formula; symmetry; system; theory; remark; result; experimental value
Ni3PtSi4; Pm; -1% biaxial strain in the (001) plane; GFN1-xTB (tight binding); doubtful: it relaxed to a cell whose proportions differ from the given one's by over 8%; "energy relative to the unstrained cell 0.987 meV/atom; mean in-plane stress, positive in tension -1.005 GPa"; -
cubic NbN; -; -; GGA-PBE; without LO-TO splitting; highest zone-center phonon frequency 374 cm⁻¹; -
HfTi3O8; C2/m; +3.6% biaxial strain in the (001) plane, other dimensions held; PET-OMat-S (machine-learned potential); -; "energy relative to the unstrained cell 42.26 meV/atom; mean in-plane stress, positive in tension 15.70 GPa"; -
Cu8O3S; P-42m; -; MACE-MPA-0+D3(BJ) (machine-learned potential); doubtful: it relaxed to a cell whose proportions differ from the given one's by over 8%; volume 13.9 Å³ per atom; -
ordered In0.875Al0.125As; Pmm2; -; GGA-PBE; -; volume 29.2 Å³ per atom; -
rock-salt ZrN; -; +2% uniaxial strain along [001]; GGA-PBE; -; volume 12.3 Å³ per atom; unstrained ZrN (Fm-3m): volume = 11.99 Å³/atom (diffraction)
ordered SnS1.5Se0.5; -; atomically thin sheet; HSE06@PBE; doubtful; ionization potential 6.72 eV; -
NiAgAsCl; R3m; +1.5% biaxial strain in the (0001) plane, other dimensions held; PET-MAD-S 1.6 (machine-learned potential); -; "energy relative to the unstrained cell 3.276 meV/atom; mean in-plane stress, positive in tension 1.864 GPa"; -
wurtzite Si0.5Ge0.5; P6_3mc; +1% uniaxial strain along [1-100]; r²SCAN; -; "energy relative to the unstrained cell 1.096 meV/atom; uniaxial stress, positive in tension 1.646 GPa"; -
VMoN2; P-3m1; -; GGA-PBEsol; -; volume 9.1 Å³ per atom; -
AuCa2N; Fm-3m; at 7.5 GPa; WC; doubtful: the gap is so narrow that the bands may be inverted; hole mass (harmonic mean over directions) 0.223 m_e; -
InAlSc4N6; C2; -; GGA-PBE; -; "lattice constant a 5.508 Å; lattice constant b 9.542 Å; lattice constant c 5.467 Å; density 4.978 g/cm³; mean distance to the nearest neighbour 2.182 Å; β of the conventional cell 109.6 °"; -